DFT results

CsRb<sub>3</sub>Gd<sub>4</sub>Te<sub>8</sub> [R-3m, No. 166]; HSE; hole mass (harmonic mean over directions): 0.326 m_e; shear modulus (Hill average): 16.74 GPa; Young's modulus (Hill average): 41.85 GPa; elastic constant C11: 52.51 GPa; elastic constant C12: 14.46 GPa; elastic constant C13: 17.08 GPa
NaAlS<sub>2</sub> [I-42d, No. 122]; PET-OMat-S (machine-learned potential); bulk modulus: 37 GPa
Rb<sub>2</sub>LiAuH<sub>6</sub> [I4/mmm, No. 139], uniaxially strained by +1% along [100], zero transverse strain; HSE; mean distance to the nearest neighbour: 1.942 Å; shortest distance from H to its first shell of neighbours: 1.634 Å; longest distance from H to its first shell of neighbours: 1.775 Å
NiAuSn [I4/mmm]; OFR2 (remark: doubtful: it includes the strain energy of another functional's geometry); formation energy: -0.11 eV/atom
γ-molybdenum monocarbide [P-6m2, No. 187], +3.6% [0001]/[11-20] shear strain; HSE; density of states within about 0.2 eV of the Fermi level: 0.156 states/eV per atom; mean Fermi velocity: 6.413 10⁵ m/s; energy relative to the unstrained cell: 12.23 meV/atom; shear stress: 10.71 GPa
δ-WN [P-6m2], +3% uniaxial strain along [0001]; DFT-LDA; density of states within about 0.2 eV of the Fermi level: 0.511 states/eV per atom; mean Fermi velocity: 7.260 10⁵ m/s; energy relative to the unstrained cell: 14.10 meV/atom; uniaxial stress, positive in tension: 16.54 GPa
C<sub>10</sub>H<sub>20</sub>N<sub>6</sub>NiO<sub>8</sub>S<sub>2</sub> [P-1, No. 2], P = 2 GPa; rVV10; theoretical band gap: 1.39 eV
Ni<sub>5</sub>PdIn<sub>9</sub> [P31m, No. 157]; HSE12s; theoretical band gap: 0.00 eV
trigonal ordered Cs1.5Rb0.5KBi [No. 156]; GGA-PBEsol; formation energy: -0.39 eV/atom
C8H32B6CrO2 [P21/c], at 1.5 GPa; r²SCAN (remark: not the ground state; doubtful: the cells may be in different spin or electronic states, so their differences needn't come from the stated change); net magnetic moment: 0.04 μB/atom
Co<sub>5</sub>Ge [P-3m1, No. 164], P = 5 GPa; r²SCAN; change in volume: -2.453 %
Pt2Al [I4/mmm]; GGA-PBEsol; transverse speed of sound in a polycrystal: 2.105 km/s; elastic Debye temperature: 290.0 K
CsAgAu<sub>2</sub>Se<sub>2</sub> [C2/m, No. 12], (001) biaxial strain, ε = -1.6%; HSE (remark: doubtful); mean electron effective mass: 0.38 m_e
reidite (ZrSiO4) [I41/a]; HSE; lattice constant a: 4.730 Å; lattice constant c: 10.49 Å; density: 5.188 g/cm³; mean distance to the nearest neighbour: 1.731 Å; shortest distance from Si to its first shell of neighbours: 1.648 Å; longest distance from Si to its first shell of neighbours: 1.648 Å; vs experiment: a = 4.776, c = 10.62 Å (diffraction), density = 5.19 g/cm³ (scheelite type)
RbMg<sub>4</sub>Bi<sub>3</sub> [P4/mmm, No. 123]; DFT-LDA; mean electron effective mass: 0.35 m_e
CdHg2S3 [Cc]; PBEsol+D3(BJ); theoretical smallest direct gap: 0.170 eV